{"compound": "LaRu3Ni2", "space_group": "P6/mmm", "method": "LDA+SOC", "mean density of states in a window of roughly ±0.2 eV centred on EF [states/eV per atom]": 1.159}
{"compound": "Ba4AsTe3", "space_group": "Pm-3m", "method": "MS2", "mean density of states in a window of roughly ±0.2 eV centred on EF [states/eV per atom]": 0.656}
{"compound": "MnFe2PtPd2", "space_group": "C2/m", "system": "on the lattice of MnFe2PtNi2", "method": "PBEsol+SOC", "mean density of states in a window of roughly ±0.2 eV centred on EF [states/eV per atom]": 0.967, "highest spin magnetic moment among all atomic sites [μB]": 3.022, "maximum magnitude of the site-projected orbital moment [μB]": 0.057}
{"compound": "MgLa3N", "space_group": "No. 47", "method": "r2SCAN", "mean density of states in a window of roughly ±0.2 eV centred on EF [states/eV per atom]": 0.973}
{"compound": "MnPd2In", "space_group": "No. 225", "system": "+1% biaxial strain in the (001) plane", "method": "HISS", "mean density of states in a window of roughly ±0.2 eV centred on EF [states/eV per atom]": 0.304, "spin polarisation of the electronic states near the Fermi level [%]": -13.46, "highest spin magnetic moment among all atomic sites [μB]": 4.556, "measured": "unstrained MnPd2In (Fm-3m): ordered moment 4.3 μB (powder, for Mn, neutron diffraction)"}
{"compound": "B11 TiAg", "space_group": "No. 129", "system": "-1.6% uniaxial strain along [110]", "method": "PBEsol", "remark": "doubtful", "mean density of states in a window of roughly ±0.2 eV centred on EF [states/eV per atom]": 0.494, "Fermi-surface average of vF [10⁵ m/s]": 3.401}
{"compound": "SnPt2SSe5", "space_group": "No. 156", "system": "+2% biaxial strain in the (0001) plane", "method": "r2SCAN+D3(BJ)", "mean density of states in a window of roughly ±0.2 eV centred on EF [states/eV per atom]": 0.112, "strain energy [meV atom⁻¹]": 8.678, "mean in-plane stress (negative in compression) [GPa]": 3.086}
{"compound": "TiCu2Ga", "space_group": "Fm-3m", "method": "AM05+SOC", "mean density of states in a window of roughly ±0.2 eV centred on EF [states/eV per atom]": 0.415}
{"compound": "Sc3CuO", "space_group": "No. 63", "method": "PBEsol", "mean density of states in a window of roughly ±0.2 eV centred on EF [states/eV per atom]": 0.869}
{"compound": "Mg4RhPd2Ag", "space_group": "No. 166", "method": "r2SCAN", "mean density of states in a window of roughly ±0.2 eV centred on EF [states/eV per atom]": 0.400}
{"compound": "SnCd2STe2", "space_group": "Imm2", "method": "r2SCAN", "mean density of states in a window of roughly ±0.2 eV centred on EF [states/eV per atom]": 0.172}
{"compound": "ZrNiGe4", "space_group": "No. 123", "system": "+2% biaxial strain in the (001) plane, other dimensions held", "method": "LDA", "mean density of states in a window of roughly ±0.2 eV centred on EF [states/eV per atom]": 0.467}
{"compound": "FeCl2F6", "space_group": "No. 148", "system": "at 6 GPa", "method": "rev-vdW-DF2", "mean density of states in a window of roughly ±0.2 eV centred on EF [states/eV per atom]": 0.512, "spin polarisation of the electronic states near the Fermi level [%]": 92.49, "highest spin magnetic moment among all atomic sites [μB]": 2.147}
{"compound": "RuPtAg2Al4", "space_group": "No. 99", "method": "PBEsol+SOC", "mean density of states in a window of roughly ±0.2 eV centred on EF [states/eV per atom]": 0.218}
{"compound": "TaWCo3", "space_group": "Cc", "method": "r2SCAN", "mean density of states in a window of roughly ±0.2 eV centred on EF [states/eV per atom]": 0.716}
{"compound": "Sc6In2ON", "space_group": "No. 123", "method": "WC", "mean density of states in a window of roughly ±0.2 eV centred on EF [states/eV per atom]": 0.576}
{"compound": "Sc5Cu4Al", "space_group": "No. 123", "method": "LDA", "mean density of states in a window of roughly ±0.2 eV centred on EF [states/eV per atom]": 0.730}
{"compound": "Cu3Ag", "space_group": "I4/mmm", "method": "HISS", "mean density of states in a window of roughly ±0.2 eV centred on EF [states/eV per atom]": 0.203, "Fermi-surface average of vF [10⁵ m/s]": 15.13}
{"compound": "Cr", "space_group": "No. 229", "system": "-0.5% biaxial strain in the (001) plane", "method": "vdW-DF", "mean density of states in a window of roughly ±0.2 eV centred on EF [states/eV per atom]": 0.689, "Fermi-surface average of vF [10⁵ m/s]": 5.464}
{"compound": "HfZrCSi", "space_group": "No. 160", "system": "on the lattice of HfTaCSi", "method": "r2SCAN", "mean density of states in a window of roughly ±0.2 eV centred on EF [states/eV per atom]": 0.296, "Fermi-surface average of vF [10⁵ m/s]": 6.580}
{"compound": "PbS", "space_group": "No. 221", "method": "HSE06", "mean density of states in a window of roughly ±0.2 eV centred on EF [states/eV per atom]": 0.153, "Fermi-surface average of vF [10⁵ m/s]": 3.907}
{"compound": "Zr2TiS2Se4", "space_group": "No. 156", "system": "-2% biaxial strain in the (0001) plane", "method": "r2SCAN+D3(BJ)", "mean density of states in a window of roughly ±0.2 eV centred on EF [states/eV per atom]": 0.114, "strain energy [meV atom⁻¹]": 8.907, "mean in-plane stress (negative in compression) [GPa]": -3.007}
{"compound": "VPtSe3Te", "space_group": "No. 8", "method": "OFR2", "mean density of states in a window of roughly ±0.2 eV centred on EF [states/eV per atom]": 0.224, "spin polarisation of the electronic states near the Fermi level [%]": 21.75, "highest spin magnetic moment among all atomic sites [μB]": 1.216}
{"compound": "VPd2", "space_group": "No. 71", "system": "-1% biaxial strain in the (010) plane", "method": "PBEsol", "mean density of states in a window of roughly ±0.2 eV centred on EF [states/eV per atom]": 0.791, "Fermi-surface average of vF [10⁵ m/s]": 4.218, "strain energy [meV atom⁻¹]": 1.762, "mean in-plane stress (negative in compression) [GPa]": -2.305}